At the RPBE level, tetrataenite (NiFe) shows an average DOS within approximately ±0.4 eV of the Fermi level of 0.735 states/eV per atom, a spin polarisation of the electronic states near the Fermi level of -42.47 % and a maximum local spin moment of 2.658 Bohr magnetons. Experimentally, NiFe (alloy, Fm-3m) has an ordered moment of 2.6 μB (for Fe, neutron diffuse scattering).
At the SevenNet-l3i5 (machine-learned potential) level, orthorhombic Co3Pd (Imm2) shows a ΔE_f of 0.06 eV/atom.
According to EAM (force field), hexagonal TiAl (P-6m2) (3 + 3 superlattice) has a volume per atom of 17.2 Å³/atom.
According to r²SCAN, rhombohedral LaLu2AlO6 (R3) has a ΔE_f of -3.57 eV/atom.